Calculated properties

crystal  symmetry  system  functional  remark  result  observed
AuPtMg₂Ba  Fmm2, no. 42  -  DFT (PBEsol)  -  cell length a 6.185 angstrom; b lattice parameter 6.196 angstrom; c 12.15 angstrom; crystal density 8.245 g/cm^3; nearest-neighbor distance averaged over all atoms 2.847 angstrom; average distance between Au and its 5 nearest neighbours 2.786 angstrom  -
spinel VMg₂O₄  -  Mo_V, substitution level 1/4  DFT (PBEsol)  -  cell length a 8.374 angstrom; mean dopant–neighbour distance over the 4 closest atoms 1.900 angstrom; relative variation of the volume per atom 1.690 %  -
TaCl4  C2/m  -  r²SCAN+D3(BJ)  -  cell length a 11.84 angstrom; b lattice parameter 6.760 angstrom; c 8.197 angstrom  a = 11.898, b = 6.775, c = 8.145 Å (diffraction cell quoted from ICSD 402406, on the paper's own axes)
IrFe₃  Pmmn, no. 59  -  DFT (PBEsol)  doubtful  cell length a 3.993 angstrom; b lattice parameter 5.030 angstrom; c 4.387 angstrom; crystal density 13.56 g/cm^3; nearest-neighbor distance averaged over all atoms 2.457 angstrom; smallest interatomic separation 2.439 angstrom  -
Hf₂Sb  I4/mmm, no. 139  Bi_Sb, substitution level 1/16  r2SCAN meta-GGA  -  cell length a 3.697 angstrom; c 9.546 angstrom; mean dopant–neighbour distance over the 10 closest atoms 3.101 angstrom; relative variation of the volume per atom 0.334 %  -
PtK₃H₅  P4/mbm, no. 127  Ag_Pt, substitution level 1/4  DFT (PBEsol)  -  cell length a 7.287 angstrom; c 5.758 angstrom; mean dopant–neighbour distance over the 4 closest atoms 1.762 angstrom; relative variation of the volume per atom 1.499 %  -
Zr₅NO₂  C2/c, no. 15  -  r2SCAN meta-GGA  -  cell length a 10.95 angstrom; b lattice parameter 5.625 angstrom; c 8.356 angstrom; crystal density 6.934 g/cm^3; nearest-neighbor distance averaged over all atoms 2.266 angstrom; angle between the a and c axes of the conventional cell 110.9 deg  -
Ga3Al3P2As4  Pmm2  Ge substituting for Ga (next to 3 As and 1 P), 1 in 6  r2SCAN meta-GGA  -  cell length a 3.971 angstrom; c 5.602 angstrom; mean dopant–neighbour distance over the 4 closest atoms 2.502 angstrom; relative variation of the volume per atom 0.982 %  -
tungsten trioxide (WO₃)  Pbcn, no. 60  Ti_W, substitution level 1/8  DFT (PBEsol)  -  cell length a 7.618 angstrom; b lattice parameter 7.603 angstrom; c 7.662 angstrom; mean dopant–neighbour distance over the 6 closest atoms 1.950 angstrom; relative variation of the volume per atom 1.324 %  -
Ti8GaC4  C2/m  Sc substituting for Ti (site 2 of 2), 1 in 16  r2SCAN meta-GGA  -  cell length a 14.96 angstrom; b lattice parameter 3.126 angstrom; c 10.61 angstrom; mean dopant–neighbour distance over the 3 closest atoms 2.260 angstrom; relative variation of the volume per atom 1.485 %  -
BaIrSbO6  P312  -  r2SCAN meta-GGA  -  cell length a 5.304 angstrom; c 5.762 angstrom  -
Co3LiGa2  P4/mmm  -  r2SCAN meta-GGA  doubtful  cell length a 2.946 angstrom; c 7.962 angstrom; crystal density 7.767 g/cm^3; nearest-neighbor distance averaged over all atoms 2.445 angstrom; average distance between Li and its 8 nearest neighbours 2.399 angstrom  -
Hf2TaSi2  -  (100) film, about 14 Å thick (on the ordered crystal's own axes)  DFT (PBEsol)  -  cell length a 3.659 angstrom; b lattice parameter 6.776 angstrom; nearest-neighbor distance averaged over all atoms 2.564 angstrom; thickness t measured between outermost atomic centres 12.28 angstrom  -
Cs3YF6  P-1  -  HSE06 hybrid DFT  -  cell length a 6.881 angstrom; b lattice parameter 6.926 angstrom; c 7.098 angstrom  -
UAsSb  P4/nmm, no. 129  Sn_As, substitution level 1/8  DFT (PBEsol)  -  cell length a 4.112 angstrom; c 8.211 angstrom; mean dopant–neighbour distance over the 5 closest atoms 2.943 angstrom; relative variation of the volume per atom 1.572 %  -
Sn₃Pb₃S₄Se₂  P-1, no. 2  Al_Sn (next to 3 S and 3 Se), substitution level 1/9  r2SCAN meta-GGA  doubtful: the cells may differ in a second way, such as a distortion that only some of them made, so their differences needn't come from the stated change  cell length a 4.290 angstrom; b lattice parameter 8.410 angstrom; c 9.473 angstrom; mean dopant–neighbour distance over the 6 closest atoms 2.669 angstrom; relative variation of the volume per atom 1.583 %  -
VSrO₂H  P4/mmm, no. 123  -  r2SCAN meta-GGA  -  cell length a 3.946 angstrom; c 3.651 angstrom  a = 3.933, c = 3.667 Å (powder)
Nb₃Si₅C₈  P3m1, no. 156  N_C (site 4 of 8), 4.17% N-doped  r2SCAN meta-GGA  -  cell length a 3.174 angstrom; c 21.65 angstrom; mean dopant–neighbour distance over the 4 closest atoms 1.950 angstrom; relative variation of the volume per atom -0.390 %  -
TaIr4Al5  P4/mmm  Nb substituting for Ta, 1 in 4  r2SCAN meta-GGA  -  cell length a 2.956 angstrom; c 16.06 angstrom; mean dopant–neighbour distance over the 12 closest atoms 2.883 angstrom; relative variation of the volume per atom 0.044 %  -
SnIr  P-3m1, no. 164  -  r2SCAN meta-GGA  -  cell length a 3.988 angstrom; c 5.637 angstrom  -
InSb  P3m1  -  r2SCAN meta-GGA  -  cell length a 4.623 angstrom; c 7.609 angstrom  -
Ca3ZnO4  Pmn21  -  HSE06 hybrid DFT  -  cell length a 7.640 angstrom; b lattice parameter 6.627 angstrom; c 4.794 angstrom  -
ScTeSe  Cmcm, no. 63  -  r2SCAN meta-GGA  -  cell length a 4.035 angstrom; b lattice parameter 14.69 angstrom; c 5.487 angstrom; crystal density 5.138 g/cm^3; nearest-neighbor distance averaged over all atoms 2.782 angstrom; smallest interatomic separation 2.712 angstrom  -
Ni₄PtHf  F-43m, no. 216  Au_Ni, substitution level 1/16  DFT (PBEsol)  -  cell length a 6.733 angstrom; mean dopant–neighbour distance over the 6 closest atoms 2.462 angstrom; relative variation of the volume per atom 2.652 %  -